According to HSE06@PBE, SnO₂ (P6₃/mmc, #194) has a calculated band-gap energy of 3.50 eV. As measured, SnO2 (phase not stated) has a band gap of 3.5 eV (approximate value, undoped n-type). According to HSE06@PBE, ZrS₂ (Pca2₁, #29) (at 7.5 GPa) has a calculated band-gap energy of 1.79 eV. Experiment gives ZrS2 (P-3m1) at ambient pressure a band gap of 1.82 eV. At the PBE0 level, LaCuOS (P4/nmm, #129) shows a calculated band-gap energy of 3.58 eV. When it is measured, the band gap is 3.1 eV. At the LDA level, a sheet of BSb (+2% biaxial strain in its plane) shows a calculated band-gap energy of 0.35 eV. At the HSE06@PBE level, GaP (R-3m, #166) shows a calculated band-gap energy of 1.44 eV. Experiment gives GaP (zincblende, F-43m) a band gap of 2.2 eV (300 K). According to MS2, TiV₂ (Fd-3m, #227) (-1.5% uniaxial strain along [111]) has a calculated band-gap energy of 0.00 eV. At the PBE+D3(BJ) level, BiCl3 (C2/m) (on the lattice of BiBr3) shows a calculated band-gap energy of 3.16 eV. At the HSE06@PBE level, BAlN₂ (Cm, #8) shows a calculated band-gap energy of 5.64 eV. According to PBEsol+SOC, a 2D sheet of InAlO₃ has a calculated band-gap energy of 0.77 eV. At the PBE+D3(BJ) level, VWN₂Se₂ (P4/mmm, #123) (-3% biaxial strain in the (001) plane) shows a calculated band-gap energy of 0.00 eV. According to r²SCANh+D4, hexagonal La₂O₃ (P-3m1, #164) has a calculated band-gap energy of 5.10 eV. When La2O3 (P-3m1) is measured, the band gap is 5.4 eV (single crystal, optical absorption edge). At the GGA-PBEsol level, TaMo (R-3m, #166) (+3% biaxial strain in the (0001) plane) shows a calculated band-gap energy of 0.00 eV. According to PBE+D3(BJ), InGaN₂ (Cm, #8) (+3% uniaxial strain along [001]) has a calculated band-gap energy of 0.46 eV. Measurements on In0.5Ga0.5N (alloy, wurtzite, P63mc) find a band gap of 1.75 eV (film, 295 K, optical absorption). According to revTPSS, Sn3Ge5 (P3m1) (+2% uniaxial strain along [1-100]) has a calculated band-gap energy of 0.00 eV. At the r²SCAN+D3(BJ) level, Cd₂Sn₂AsP₃ (P1, #1) shows a calculated band-gap energy of 0.56 eV. According to GW (G0W0@PBE), antifluorite K₂Te has a calculated band-gap energy of 3.96 eV. At the GGA-PBE level, Sn₂SSe (R-3m, #166) shows a calculated band-gap energy of 0.00 eV. At the r²SCAN+rVV10 level, Bi2Sc4SeTe8 (Cm) shows a calculated band-gap energy of 0.83 eV. According to rVV10, Al₃Ga₃N₄Sb₂ (P3m1, #156) has a calculated band-gap energy of 0.00 eV. According to RPBE, Al₃N₂P (P3m1, #156) has a calculated band-gap energy of 0.00 eV. According to PBE0@PBE, MgZn3O4 (P3m1) (-2.4% biaxial strain in the (11-20) plane) has a calculated band-gap energy of 3.75 eV. As measured, Mg0.25Zn0.75O (alloy, wurtzite, P63mc) has a band gap of 3.8 eV (film, 300 K, optical absorption). According to GW (G0W0@PBE), CaCd₂As₂ (P-3m1, #164) (+1.5% biaxial strain in the (0001) plane) has a calculated band-gap energy of 0.53 eV. According to HSE06, 2H-CuAlO2 (P63/mmc) (+2% biaxial strain in the (0001) plane, other dimensions held) has a calculated band-gap energy of 3.41 eV. At the GW (G0W0@LDA) level, BiTeCl (P6₃mc, #186) (-1% biaxial strain in the (0001) plane) shows a calculated band-gap energy of 1.86 eV. Measurements on unstrained BiTeCl (polar hexagonal layered, P63mc) find a band gap of 0.7 eV (optical spectroscopy).